Simulation summary

| Crystal | Space group | Case | Method | Result | experiment |
|---|---|---|---|---|---|
| ordered Ge0.25Si0.75O2 | P2/m | - | DFT (r2SCAN) | S-wave velocity of the polycrystalline material 6.474 km/s; Debye temperature from elastic constants 1060 K | - |
| palladium ditelluride | Pa-3 | - | rVV10 | cell volume per atom 25.8 Å³ per atom | PdTe2 (P-3m1): volume 23.90 Å³/atom (113 K, diffraction) |
| ScSi2NbO8 | I-4m2 | on the lattice of LuSi2NbO8 | RPBE | direction-averaged hole mass m_h (harmonic mean) 2.398 m_e | - |
| ordered In0.25Al0.75P | R3m | under biaxial strain of -0.75% in the (10-10) plane | DFT (PBE) | unit-cell parameter c 38.67 angstrom; density ρ 3.025 g/cm3; mean NN distance 2.388 angstrom; smallest first-neighbour distance of indium 2.494 angstrom; longest In–X distance (X = first-shell neighbor) 2.558 angstrom; lattice strain perpendicular to the (10-10) planes 0.511 % | - |